{"compound": "Al4P3As", "space_group": "P3m1, #156", "method": "B3LYP", "calculated widest gap near the Fermi level [eV]": 2.991, "calculated gap between filled and empty levels [eV]": 2.991}
{"compound": "Co2Ge3O8", "space_group": "C2/m", "system": "Sb substituting for Ge (site 2 of 2), 1 in 6", "method": "r2SCAN meta-GGA", "calculated widest gap near the Fermi level [eV]": 0.513, "calculated gap between filled and empty levels [eV]": 0.000}
{"compound": "strontium orthostannate", "space_group": "P42/ncm, #138", "system": "Sr-site Na, sublattice concentration 1/8", "method": "r²SCAN+rVV10", "calculated widest gap near the Fermi level [eV]": 3.507, "calculated gap between filled and empty levels [eV]": 0.000, "experiment": "undoped Sr2SnO4 (Cmce): optical gap 4.6 eV (roughly, at an unstated temperature, by optical absorption)"}
{"compound": "SrB2F8", "space_group": "C2/m, #12", "system": "B-site Al, sublattice concentration 1/8", "method": "HSE06 hybrid DFT", "calculated widest gap near the Fermi level [eV]": 10.28, "calculated gap between filled and empty levels [eV]": 10.28}
{"compound": "ZnIn2TiO6", "space_group": "R3, #146", "system": "neutral O self-interstitial, 40 atoms per supercell", "method": "DFT (PBEsol)", "calculated widest gap near the Fermi level [eV]": 2.329, "calculated gap between filled and empty levels [eV]": 2.329}
{"compound": "magnesium acetylide", "space_group": "P42/mnm, #136", "system": "Mg-site In, sublattice concentration 1/16", "method": "v2-sregTM", "remark": "doubtful: the cell's symmetry or starting geometry may have kept it from a lower structure", "calculated widest gap near the Fermi level [eV]": 2.641, "calculated gap between filled and empty levels [eV]": 0.000}
{"compound": "Hf2GeSiO8", "space_group": "Cmm2, #35", "system": "Si-site vanadium, sublattice concentration 1/4", "method": "DD-r²SCANH", "calculated widest gap near the Fermi level [eV]": 3.971, "calculated gap between filled and empty levels [eV]": 3.971, "net spin moment of the cell [μB]": 1, "largest spin moment on one atom [μB]": 0.876}
{"compound": "Mg2TeCl2", "space_group": "R-3m", "method": "sX-LDA", "calculated widest gap near the Fermi level [eV]": 1.506, "calculated gap between filled and empty levels [eV]": 1.506}